PBE run on GePd2Si [P21, No. 4], under uniaxial strain of -3% in the [010] direction, other dimensions fixed finished: mean distance to the nearest neighbour = 2.459 Å, shortest distance from Pd to its first shell of neighbours = 2.397 Å, longest distance from Pd to its first shell of neighbours = 3.142 Å
PBE run on CaMnTe2 [C2/m, No. 12] finished: shortest distance from Mn to its first shell of neighbours = 2.937 Å, longest distance from Mn to its first shell of neighbours = 2.964 Å
r2SCAN run on Hf2Nb2Mo2C5 [Cm], +0.8% biaxial strain in the (001) plane finished: volume = 12 Å³/atom
PBE run on CrB-type BV, ε_biax = +1.5% in the (001) plane, all other strains zero finished: density of states within about 0.2 eV of the Fermi level = 0.323 states/eV per atom, mean Fermi velocity = 3.746 10⁵ m/s, energy relative to the unstrained cell = 8.426 meV/atom, mean in-plane stress, positive in tension = 9.614 GPa
PBE run on Au4CeSi2 [Cmmm, No. 65], +3% (100) biaxial strain finished: longest distance from Si to its first shell of neighbours = 2.590 Å, strain normal to the (100) plane = -3.034 %
r2SCAN run on IrCo2NiPt4 [P4/mmm] finished: net magnetic moment = 0.7 μB/atom
r2SCAN run on In3GaS6 [R3] finished: volume = 21 Å³/atom
PBEsol run on rock-salt CSc finished: bulk modulus = 164 GPa
r2SCAN run on Ca3GeS [Imma, No. 74], under uniaxial strain of -4.5% in the [010] direction, other dimensions fixed finished: mean distance to the nearest neighbour = 2.728 Å, shortest distance from Ca to its first shell of neighbours = 2.678 Å, longest distance from Ca to its first shell of neighbours = 2.880 Å
HSE06 run on stannite-type Ag2S4SnZn, +1.8% shear deformation between [110] and [001] finished: calculated smallest direct gap = 1.204 eV
PBE0 run on TiO2 [Fd-3m], +3% biaxial strain in the (001) plane finished: calculated smallest direct gap = 5.236 eV; vs experiment: unstrained TiO2 (anatase, I41/amd): smallest direct gap = 3.98 eV (experiment quoted from earlier work)
PBEsol+SOC run on α-ClCs [Pm-3m, No. 221] finished: calculated band gap = 4.7 eV; vs experiment: band gap = 8.3 eV (ClCs type, mostly low-temperature values)
PBE run on Ba2BiO6Ta [R-3, No. 148] finished: volume = 16 Å³/atom
r2SCAN run on CuLiMn4S8 [F-43m, No. 216], in the unit cell of LiCuTi4S8 finished: net magnetic moment = 1.0 μB/atom
LDA run on GeN8Si5 [Pm, No. 6], -2.25% (100) biaxial strain finished: longest distance from Ge to its first shell of neighbours = 1.818 Å, strain normal to the (100) plane = 1.746 %
PBE run on GaMnPt [F-43m, No. 216], in the unit cell of MnPtSb finished: density of states within about 0.2 eV of the Fermi level = 0.919 states/eV per atom, mean Fermi velocity = 3.676 10⁵ m/s, spin polarisation near the Fermi level = -51.42 %, largest spin moment on one atom = 3.803 μB
PBE run on CoSn3Y5 [P63/mcm, No. 193] finished: volume = 26 Å³/atom
revPBE+D3 run on α-PbO2-type F2Mg finished: volume = 11 Å³/atom; vs experiment: F2Mg (P42/mnm): volume = 10.73 Å³/atom (diffraction)
PET-OMat-S+D3(BJ) (machine-learned potential) run on GaSeTeTl [P-6m2, No. 187] finished: formation energy = -0.2 eV/atom
HSE06@PBE run on wurtzite SZn [P63mc, No. 186] finished: calculated band gap = 3.2 eV; vs experiment: band gap = 3.91 eV (2H, 2 K, gap at Gamma)
PET-OMAD-S+D3(BJ) (machine-learned potential) run on CaMg7Si4 [P-43m, No. 215] finished: formation energy = -0.2 eV/atom
LDA run on CaCu2Si2 [I4/mmm], at 6 GPa (remark: without LO-TO splitting) finished: highest zone-center phonon frequency = 458 cm-1
GFN1-xTB (tight binding) run on NbS7SeW3 [P3m1, No. 156] finished: bulk modulus = 59 GPa
PBEsol+D3(BJ) run on CSe6Sn2 [C222, No. 21] finished: volume = 31 Å³/atom